formula, symmetry, case, theory, remark, result, observed
tetragonal CuInMn2Te4, "I-42m, tetragonal", -, GGA-PBE, -, harmonic mean of the directional hole effective masses 1.698 m_e; highest spin moment of any atom 3.968 μB, -
GaP, -, fixed GaAs cell, GGA-PBEsol, -, mean distance to the closest neighbouring atom 2.452 Å; mean distance between the phosphorus site and the 4 closest atoms 2.452 Å, -
rhombohedral ordered CdS0.2Te0.8, "R3m, rhombohedral", -, GGA-PBEsol, doubtful: the gap is so narrow that the bands may be inverted, m_e* 0.05 m_e, -
cubic ordered AlSb0.25As0.75, "P-43m, cubic", "+1.5% biaxial strain parallel to (001), zero out-of-plane strain", GFN1-xTB (tight binding), -, E_strain 4.486 meV atom⁻¹; average in-plane stress (σ_xx + σ_yy)/2 (tensile > 0) 2.034 GPa, -
monoclinic ordered ZnTe0.75S0.25, "Cc, monoclinic", "ordering with P1 symmetry, 42% of pairs unlike", PW91, -, formation energy per atom -0.4 eV/atom, -
tetragonal Ag2NiSn, "P4/nmm, tetragonal", -, GGA-PBEsol, -, D(E) averaged from about 0.2 eV below to about 0.2 eV above E_F 0.454 states/eV per atom, -
cubic ordered Zn0.75Cd0.25Te, "P-43m, cubic", -, Stillinger-Weber (force field), -, bulk modulus 54 GPa, -
orthorhombic GeOTi2, "Cmmm, orthorhombic", -, GGA-PBEsol, -, volume 14 Å3/atom, -
anatase HfO2, I41/amd, -, GGA-PBE, doubtful; without LO-TO splitting, highest phonon wavenumber at q = 0 (without LO–TO splitting) 636 cm⁻¹, HfO2 (P21/c): highest zone-centre phonon = 773 cm⁻¹ (Raman scattering)
orthorhombic Si4Ti2VZr, "Pmmm, orthorhombic", -, r2SCAN meta-GGA, -, D(E) averaged from about 0.2 eV below to about 0.2 eV above E_F 0.514 states/eV per atom, -
paraelectric LiNbO3, R-3c, -, WC, doubtful: it includes the strain energy of another functional's geometry, formation energy per atom -2.6 eV/atom, "LiNbO3 (rhombohedral, R3c): formation enthalpy = -1342 kJ/mol, or -2.782 eV/atom (powder, 298 K, oxide melt solution calorimetry with thermochemical cycle)"
triclinic Mn4O8TiV, "P1, triclinic", -, PBE+U, -, cell parameter a 5.507 Å; b-axis lattice constant 6.311 Å; c-axis lattice parameter 10.32 Å, -
tetragonal ordered Sn0.5Ge0.5, "I-4m2, tetragonal", uniaxial [110] strain of +3.6%, GGA-PBE, -, cell parameter a 5.613 Å; c-axis lattice parameter 3.066 Å; ρ_calc 6.584 g/cc; mean distance to the closest neighbouring atom 2.909 Å; shortest bond length from Sn to its first coordination sphere 2.909 Å; maximum distance from Sn to its first-shell neighbors 3.066 Å, -
cubic CoMgO8V4, "F-43m, cubic", fixed CoMgCr4O8 cell, HSE03, -, calculated band-gap energy 0.0 eV, -
Mo2Ti3N5, I4/mmm, -, GGA-PBEsol, -, formation energy per atom -1.3 eV/atom, -
trigonal MgMnO2, "P3m1, trigonal", -, DFT-LDA, -, highest spin moment of any atom 4.707 μB, -
hexagonal Br3CsMg, "P63/mmc, hexagonal", fixed CsCdBr3 cell, HSE06@PBE, -, calculated minimum direct band gap 5.032 eV, -
rhombohedral N5Nb2TaV2, "R3m, rhombohedral", at 8 GPa, WC, -, calculated band-gap energy 0.0 eV, -
monoclinic Mg5S6Zn, "C2/m, monoclinic", "[100] axis strained by +2%, remaining dimensions unchanged", r2SCAN meta-GGA, -, calculated band-gap energy 2.3 eV, -
cubic Au2Co8Zn3, "I-43m, cubic", -, GGA-PBE, -, volume 13 Å3/atom, -
trigonal CPtSiSn, "P3m1, trigonal", -, r2SCAN+rVV10, -, D(E) averaged from about 0.2 eV below to about 0.2 eV above E_F 0.262 states/eV per atom, -
orthorhombic ordered GeS0.5Se0.5, "Pmn21, orthorhombic", -, rev-vdW-DF2, -, ρ_calc 4.773 g/cc; mean distance to the closest neighbouring atom 2.514 Å; cell parameter a 3.789 Å; b-axis lattice constant 10.81 Å; c-axis lattice parameter 4.352 Å; mean distance between the germanium site and the 3 closest atoms 2.532 Å, -
rhombohedral InPSZn, "R3m, rhombohedral", -, GGA-PBEsol, -, formation energy per atom -0.4 eV/atom, -
PtNiSi, F-43m, at 5 GPa, GGA-PBEsol, without LO-TO splitting, highest phonon wavenumber at q = 0 (without LO–TO splitting) 294 cm⁻¹, -
tetragonal Cl6Cs2PbSn, "P4/mmm, tetragonal", -, DFT-LDA, -, elastic modulus C13 9.33 GPa; elastic modulus C33 70.39 GPa; elastic modulus C44 5.09 GPa; ν (Hill average) 0.329; longitudinal wave velocity of the polycrystalline aggregate 3.320 km/s; polycrystalline transverse sound velocity 1.675 km/s, -
CdSiCS, P3m1, -1.5% uniaxial strain along [0001], GGA-PBEsol, -, cell parameter a 3.344 Å; c-axis lattice parameter 6.312 Å; ρ_calc 5.013 g/cc; mean distance to the closest neighbouring atom 2.074 Å; shortest bond length from C to its first coordination sphere 1.981 Å; maximum distance from C to its first-shell neighbors 2.176 Å, -
ReVS4, P-3m1, -, GGA-PBE, doubtful: it includes the strain energy of another functional's geometry, formation energy per atom -0.6 eV/atom, -
NaNbO3, R3m, -, GGA-PBEsol, -, calculated minimum direct band gap 3.226 eV, "NaNbO3 (Pbcm): smallest direct gap = 4.45 eV (295 K, spectroscopic ellipsometry)"
monoclinic Al3Cu3Ni2, "C2/m, monoclinic", biaxially strained by +3% in the (010) plane, r2SCAN meta-GGA, -, volume 13 Å3/atom, -
trigonal CaCrF6Li, "P-31c, trigonal", -, GGA-PBEsol, -, cell parameter a 5.084 Å; c-axis lattice parameter 9.762 Å; ρ_calc 3.237 g/cc; mean distance to the closest neighbouring atom 1.959 Å; shortest bond length from Li to its first coordination sphere 2.017 Å; maximum distance from Li to its first-shell neighbors 2.017 Å, "a = 5.095, c = 9.72 Å (LiCaAlF6 type)"
trigonal Ge2Se3Sn, "P-3m1, trigonal", -, GGA-PBEsol, -, ρ_calc 6.018 g/cc; mean distance to the closest neighbouring atom 2.822 Å; cell parameter a 4.018 Å; c-axis lattice parameter 9.884 Å; mean distance between the selenium site and the 6 closest atoms 2.847 Å, -
monoclinic ordered WSe1.5S0.5, "Cm, monoclinic", -, optB88-vdW, doubtful, m_e* 0.57 m_e, -